## Ta2TiC3 (P-3m1, No. 164), -2.4% uniaxial strain along [0001]
rev-vdW-DF2 results
calculated bandgap: 0.00 eV

## Hf2P (P-62m, No. 189), +1.5% biaxial strain in the (0001) plane
PW91 results
calculated bandgap: 0.00 eV

## ordered GaP0.125As0.75Sb0.125 (Pmm2, No. 25), -2% biaxial strain in the (001) plane
PET-OMAD-S (machine-learned potential) results
strain energy: 5.841 meV/atom
average in-plane stress (σ_xx + σ_yy)/2 (tensile > 0): -2.094 GPa

## NbIrCoAl (P4mm, No. 99)
GGA-PBEsol results
ρ: 11.40 g/cm^3
nearest-neighbor distance averaged over all atoms: 2.540 Å
unit-cell edge length a: 2.838 Å
unit-cell parameter c: 6.705 Å
average distance from the Nb site to its 14 nearest neighbors: 2.843 Å

## FeCo2Mn (C2/m, No. 12), on the lattice of FeCo2Pd
GGA-PBEsol results
electronic DOS in a window of about ±0.2 eV centered on the Fermi energy: 1.047 states/eV per atom
Fermi-surface average of v_F: 2.680 10⁵ m/s
DOS spin polarization near E_F: -16.66 %
largest atomic spin magnetic moment: 2.666 Bohr magnetons

## pyrite-type palladium diselenide
PBE+D2 results
electronic DOS in a window of about ±0.4 eV centered on the Fermi energy: 0.579 states/eV per atom

## beta-quartz GeO2 (P6222)
GGA-PBEsol results
remark: doubtful
nearest-neighbor distance averaged over all atoms: 1.754 Å
unit-cell parameter c: 5.941 Å
average distance from the Ge site to its 4 nearest neighbors: 1.754 Å

## YSc2InN4 (R3m, No. 160), -0.75% biaxial strain in the (0001) plane
r²SCAN results
remark: doubtful
m_h* (harmonic average over directions): 0.430 m_0

## ordered Hf0.5Zr0.5O2 (Pc, No. 7), -2.4% biaxial strain in the (001) plane, other dimensions held
vdW-DF results
strain energy: 19.83 meV/atom
average in-plane stress (σ_xx + σ_yy)/2 (tensile > 0): -11.52 GPa

## Pb3Ti2SiO9 (P4/mmm, No. 123)
MACE-MPA-0 (machine-learned potential) results
cell volume per atom: 12.0 Å3/atom

## GeSi2O6 (C222, No. 21), -0.75% biaxial strain in the (001) plane
GGA-PBEsol results
strain energy: 0.709 meV/atom
average in-plane stress (σ_xx + σ_yy)/2 (tensile > 0): -0.862 GPa

## AuCu3Sn4 (P2/m, No. 10), +0.5% biaxial strain in the (001) plane
GGA-PBEsol results
unit-cell edge length a: 5.144 Å
cell length b: 4.209 Å
unit-cell parameter c: 7.183 Å
ρ: 9.210 g/cm^3
nearest-neighbor distance averaged over all atoms: 2.619 Å
min. Au–1NN distance: 2.572 Å

## ordered Ta1.5Nb0.5O5 (Pmm2, No. 25), +4.5% uniaxial strain along [001]
PET-OMat-S (machine-learned potential) results
strain energy: 16.69 meV/atom
axial stress under uniaxial loading (tensile positive): 6.409 GPa

## NbWS4 (Cm, No. 8), +2.4% uniaxial strain along [001]
PBE+D3(BJ) results
electronic DOS in a window of about ±0.2 eV centered on the Fermi energy: 0.444 states/eV per atom
strain energy: 5.844 meV/atom
axial stress under uniaxial loading (tensile positive): 4.684 GPa

## Zr4CdAlC2 (P-6m2), +1.5% biaxial strain in the (0001) plane, other dimensions held
GGA-PBEsol results
electronic DOS in a window of about ±0.2 eV centered on the Fermi energy: 0.605 states/eV per atom

## L12 LaPb3, +1% biaxial strain in the (001) plane
PET-OMAD-S (machine-learned potential) results
strain energy: 0.238 meV/atom
average in-plane stress (σ_xx + σ_yy)/2 (tensile > 0): 0.131 GPa

## sodium selenate (Fddd, No. 70)
PBE+D3(BJ) results
cell volume per atom: 14.2 Å3/atom
measured: volume = 13.94 Å³/atom (diffraction)

## delta-tungsten mononitride (P-6m2, No. 187)
PET-OMat-S (machine-learned potential) results
remark: without LO-TO splitting
highest optical phonon frequency at Γ: 388 1/cm

## TiHfCN (P4/mmm)
MS2 results
cell volume per atom: 10.9 Å3/atom

## SnMoSe4 (P3m1, No. 156)
rSCAN results
electronic DOS in a window of about ±0.2 eV centered on the Fermi energy: 0.245 states/eV per atom

## ordered Ga0.75Al0.25As0.25P0.5Sb0.25 (Pm, No. 6)
PET-OMat-S (machine-learned potential) results
relative energy vs. Pmm2 ordering: -12.63 meV/atom

## In2GaYN4 (Pm), +1% uniaxial strain along [001]
SevenNet-l3i5 (machine-learned potential) results
cell volume per atom: 15.4 Å3/atom

## ordered Zr0.5Ti0.5S2 (R-3m, No. 166)
r²SCAN results
formation energy: -1.29 eV atom⁻¹

## CoPtPdZn (Pmm2)
GGA-PBEsol results
magnetic moment per atom: 0.58 μB per atom